Q: What does r2SCAN give for CdP2 (Pna21) (-0.5% uniaxial strain along [010])?
A: The lowest q = 0 optical phonon frequency ν_opt (minus sign if imaginary) is 57.45 cm⁻¹, the mean high-frequency relative permittivity is 8.757 and the n_avg (long-wavelength limit, mean over directions) is 2.959.
In experiments on unstrained CdP2 (P43212), the refractive index is 3.281 (single crystal, at 632.8 nm, along c, 293 K). In experiments on unstrained CdP2 (tetragonal), the electronic permittivity is 8.1 (single crystal, in the basal plane, 300 K, infrared reflectivity oscillator fit).

Task: estimate the HSE06 result for rhombohedral Ga5As3Sb2 (No. 160) (remark: doubtful: it includes the strain energy of another functional's geometry).
Answer: formation energy from the elements -0.34 eV atom⁻¹

Q: What does PBEsol give for orthorhombic Al4PAs3 (No. 25)?
A: The formation energy from the elements is -0.47 eV atom⁻¹.

Q: What does evGW@r²SCAN give for monoclinic Zn2PbSeS3 (No. 8) (in the Zn2SnSeS3 lattice)?
A: The calculated smallest valence-to-conduction band gap at the same k-point is 1.722 eV.

Q: What does r²SCAN+D3(BJ) give for monoclinic Cd4Br5Cl3 (No. 6)?
A: The V/N is 27.5 Å³/atom.

Q: What does PBEsol give for cubic Cs2NaRhCl6 (No. 225)?
A: The bulk modulus is 24 GPa.

Q: What does HSEsol give for orthorhombic Co4Pt (No. 71) (in the Co4Ni lattice) (remark: doubtful: the cell isn't fully relaxed)?
A: The calculated VBM–CBM gap is 0.00 eV.

Q: What does optB88-vdW give for cubic NbIrSn (No. 216)?
A: The calculated smallest valence-to-conduction band gap at the same k-point is 1.004 eV.

Task: estimate the r2SCAN result for rhombohedral PtNi (No. 166).
Answer: theoretical density 15.74 g/cm3, average nearest-neighbor distance ⟨dNN⟩ 2.631 Å, cell length a 2.700 Å, c-axis length 12.71 Å and mean Pt-site bond distance (CN = 12) 2.666 Å

Task: estimate the PET-OMAD-S (machine-learned potential) result for rhombohedral CdAl4Sb4Te (No. 160).
Answer: bulk modulus 50 GPa

Task: estimate the HSE06 result for HgMn3SeTe3 (P3m1) (remark: not the ground state).
Answer: V/N 31.8 Å³/atom

Task: estimate the optB88-vdW result for rhombohedral RbLaO2 (No. 166) (remark: doubtful).
Answer: hole effective mass (harmonic mean over directions) 1.305 m_e

Task: estimate the HSE06+D3 result for GaSbSe4 (P-42c) (on the lattice of GaPSe4).
Answer: calculated VBM–CBM gap 2.06 eV

Q: What does r2SCAN give for monoclinic Zn2HgPI3 (No. 6)?
A: The mean P-site bond distance (CN = 4) is 2.362 Å.

Task: estimate the r²SCAN+D3(BJ) result for Bi3S3O2 (I4/mmm) (+2.4% biaxial strain in the (001) plane).
Answer: energy difference ΔE with respect to the unstrained lattice 14.29 meV atom⁻¹ and avg. in-plane stress (+ = tension) 4.490 GPa

Q: What does SevenNet-0 (machine-learned potential) give for tetragonal SnGe6Si (No. 82)?
A: The lowest q = 0 optical phonon frequency ν_opt (minus sign if imaginary) is 64.19 cm⁻¹.

Q: What does PBEsol give for LaMg (Cmcm)?
A: The calculated VBM–CBM gap is 0.00 eV.
In the lab, LaMg (Pm-3m) shows a band gap of 0 eV (a metal, no gap).

Task: estimate the GW (G₀W₀@HSE06) result for orthorhombic Rb2AuAs (No. 63) (in the Cs2AuAs lattice).
Answer: calculated VBM–CBM gap 1.72 eV

Task: estimate the revTPSS result for rhombohedral Li4RaSb2 (No. 166) ((0001)-plane biaxial strain: -1%).
Answer: V/N 25.1 Å³/atom

Task: estimate the HSE06 result for InCuHfSe3 (Cmcm) (remark: doubtful: it includes the strain energy of another functional's geometry).
Answer: formation energy from the elements -0.92 eV atom⁻¹

Task: estimate the HSE06 result for rhombohedral WNbC2 (No. 160) (remark: without LO-TO splitting).
Answer: highest optical phonon frequency at Γ 740 cm⁻¹

Task: estimate the PBEsol result for monoclinic BaTiV2O8 (No. 12).
Answer: hole effective mass (harmonic mean over directions) 2.194 m_e, polycrystalline shear modulus in the Voigt-Reuss-Hill approximation 28.81 GPa, isotropic Young's modulus in the Voigt–Reuss–Hill (VRH) scheme 73.31 GPa, Poisson's ratio (Hill) 0.273 and longitudinal acoustic velocity (polycrystalline average) 4.940 km/s

Q: What does HSE06 give for orthorhombic Pt2AgZn (No. 47)?
A: The V/N is 15.3 Å³/atom.

Task: estimate the BLYP+D3(BJ) result for trigonal Mg2SeTe (No. 156) ((0001)-plane biaxial strain: -0.5%).
Answer: V/N 28.6 Å³/atom

Q: What does r2SCAN give for tetragonal CaZr2Ir2 (No. 139) ((001)-plane biaxial strain: +1.5%)?
A: The density of states within about 0.2 eV of the Fermi energy is 0.738 states/eV per atom, the energy difference ΔE with respect to the unstrained lattice is 4.807 meV atom⁻¹ and the avg. in-plane stress (+ = tension) is 2.232 GPa.

Q: What does PBEsol give for trigonal Ga3AlP2Sb2 (No. 156)?
A: The formation energy from the elements is -0.21 eV atom⁻¹.

Task: estimate the r2SCAN result for orthorhombic Ga2AsSb (No. 25).
Answer: V/N 25.7 Å³/atom

Task: estimate the rVV10 result for Si3GeTe4I4 (P1) (remark: doubtful: it relaxed to a cell whose proportions differ from the given one's by over 8%).
Answer: bulk modulus 20 GPa

Q: What does PBEsol give for monoclinic In3Ga2As4P (No. 8)?
A: The V/N is 25.3 Å³/atom.

Task: estimate the PBEsol result for orthorhombic Ba3Sr4O7 (No. 71) (uniaxial strain ∥ [001]: -1.2%).
Answer: lowest q = 0 optical phonon frequency ν_opt (minus sign if imaginary) 55.59 cm⁻¹, mean high-frequency relative permittivity 4.080 and n_avg (long-wavelength limit, mean over directions) 2.020

Task: estimate the HSE06 result for Y2Cu2Te3S (Cm).
Answer: V/N 26.1 Å³/atom

Task: estimate the r2SCAN result for monoclinic Na2Cu2HfTe4 (No. 12) (remark: without LO-TO splitting).
Answer: highest optical phonon frequency at Γ 169 cm⁻¹